We ran PET-OMat-S (machine-learned potential) on SbFeO₃ (#161) and found that its volume is 13.7 Å³ per atom.

We ran GFN1-xTB (tight binding) on ordered AlAs₀.₇₅P₀.₂₅ (#215) (remark: without LO-TO splitting) and found that its maximum zone-center phonon frequency (no LO-TO splitting) is 387 cm-1.

When Cd5Pb3Te8 (Cm) (on the lattice of Cd5Hg3Te8) is calculated with PBE+D3(BJ), the conduction-band effective mass is 0.34 m₀.

When Pb₃GeSn₂ (#156) is calculated with r2SCAN meta-GGA, the density of states within about 0.2 eV of the Fermi energy is 0.178 states/eV per atom.

When a sheet of SnS2 (+1.5% biaxial strain in its plane) is calculated with PBE+D3(BJ), the lowest q = 0 optical phonon frequency ν_opt (minus sign if imaginary) is 192.2 cm-1.

When Sn₃MoSe₈ (tin molybdenum selenide) (#25) is calculated with vdW-DF-cx (remark: doubtful: it includes the strain energy of another functional's geometry), the formation energy from the elements is -0.21 eV/atom.

When GeBr₄ (#215) (biaxial ε∥ = +3%, (001) plane) is calculated with r2SCAN+D3(BJ) (remark: doubtful), the hole conductivity effective mass (directional harmonic mean) is 2.475 m₀.

When Pb₃ZrTi₂O₉ (lead zirconium titanium oxide) (#25) (biaxial ε∥ = -3%, (010) plane) is calculated with GGA-PBEsol, the volume is 12.8 Å³ per atom.

We ran LAK on YSc₂AlN₄ (yttrium scandium aluminum nitride) (#5) (remark: doubtful: it includes the strain energy of another functional's geometry) and found that its total energy with respect to the Pmm2-ordered phase is -43.28 meV per atom.

We ran GGA-PBEsol on Hf₂GeSiO₈ (#6) ([001]–[010] shear strain: +4.5%) and found that its ⟨dNN⟩ is 1.892 Å, its shortest Ge nearest-neighbour distance is 1.887 Å and its longest Ge–neighbour distance in the first coordination sphere is 2.010 Å.

When ordered Hf₀.₅Ti₀.₅O₂ (#119) (biaxial ε∥ = +0.5%, (110) plane) is calculated with DFT-LDA (remark: doubtful), the hole conductivity effective mass (directional harmonic mean) is 2.443 m₀.

We ran PET-OMat-S (machine-learned potential) on the Mo-Al compound Mo₂Al (#139) and found that its bulk modulus is 179 GPa.

When HgSO4 (F-43m) is calculated with DFT-LDA, the volume is 24.4 Å³ per atom. Experiment gives HgSO4 (Pmn21) a volume of 12.65 Å³/atom (diffraction).

We ran GFN1-xTB (tight binding) on WMoS2Se2 (P3m1) (remark: doubtful) and found that its conduction-band effective mass is 1.27 m₀.

We ran GGA-PBE on CdHgAsI (#160) (biaxial ε∥ = +2.25%, (112̄0) plane) (remark: doubtful) and found that its longest I–neighbour distance in the first coordination sphere is 3.416 Å.

We ran PBE0@PBE on MoSeTe (#160) and found that its calculated band gap is 1.61 eV.

We ran HSE06 hybrid DFT on PbCdS₂ (lead cadmium sulfide) (#166) (with the lattice vectors of PbCdSe₂) and found that its calculated direct band gap is 1.654 eV.

We ran HSE06 hybrid DFT on Mo₂SSe₂Te (#156) and found that its calculated direct band gap is 1.221 eV.

We ran HSE03 on a freestanding sheet of ZrSnSSe₃ (remark: doubtful: the run may have ended in a false, metastable or unconverged electronic or spin state) and found that its calculated band gap is 0.00 eV.

We ran PET-MAD-S 1.6 (machine-learned potential) on zinc blende GaSb (#216) (under uniaxial strain of -1.5% in the [110] direction) and found that its volume is 28.7 Å³ per atom.

We ran GGA-PBE on 2H-ZnS (-3.6% biaxial strain parallel to (112̄0), zero out-of-plane strain) and found that its static εr is 8.4. As measured, unstrained ZnS (phase not stated) has a static permittivity of 8.3 (bulk value).

We ran GW (G0W0@PBE) on Li₂O (lithium oxide) (#224) and found that its calculated direct band gap is 4.919 eV.

We ran GGA-PBEsol on KYTi₂O₆ (potassium yttrium titanium oxide) (#123) and found that its volume is 11.4 Å³ per atom.

When V5B2Si (I4/mcm) (+1% biaxial strain in the (001) plane) is calculated with AM05, the volume is 11.1 Å³ per atom. In the lab, unstrained V5B2Si (I4/mcm) shows a volume of 11.38 Å³/atom (diffraction).